DFT results

compound & symmetry & theory & result & expt. \\
\hline
V2GeC MAX phase & - & BEEF-vdW & B0 178 GPa & bulk modulus = 165 GPa (MAX phase) \\
YGa2 & P6/mmm & revTPSS & volume 20.3 A^3/atom & volume = 21.10 Å³/atom (diffraction) \\
rutile zinc fluoride & - & PET-OMat (a learned potential that was trained on PBE), at its own relaxed structure and not DFT's & volume 12.2 A^3/atom & volume = 11.56 Å³/atom (293 K, diffraction) \\
Heusler Ni2NbGa & Fm-3m & DFT-r2SCAN & enthalpy of formation -0.36 eV per atom & - \\
CrCl3 & C2/m & vdW-DF-cx & Cr spin magnetic moment ms 2.66 μ_B & CrCl3 (vacancy-ordered CdCl2 type): ordered moment = 3 μB (for Cr) \\
potassium trihydrogen selenite & No. 60 & RPBE & enthalpy of formation -0.94 eV per atom & formation enthalpy = -1329.1 kJ/mol (polycrystal, 298.15 K, solution calorimetry) \\
MoSi2-type OsAl2 & - & DFT-HSE06 & calculated minimum direct energy gap 2.07 eV & - \\
molybdenum borocarbide & No. 63 & r2SCAN+rVV10 & elastic tensor component C33 596 GPa; elastic tensor component C44 181 GPa; elastic tensor component C66 186 GPa & - \\
cesium lithium sulfate & No. 62 & B3LYP & calculated minimum direct energy gap 7.11 eV & - \\
tungsten ditelluride & No. 31 & r2SCANh & enthalpy of formation -0.14 eV per atom & formation enthalpy = -38 kJ/mol (single crystal, 298.15 K, fluorine combustion calorimetry) \\
pyrite-type ruthenium dioxide & - & r2SCAN+D4 & elastic tensor component C33 454 GPa; elastic tensor component C44 178 GPa; elastic tensor component C66 178 GPa & C44 = 144 GPa (cubic Pa-3, Brillouin scattering) \\
PbF2 & Fm-3m & r2SCAN+D3 & low-frequency dielectric constant 28.4 & static permittivity = 29 (fluorite, single crystal, 298 K) \\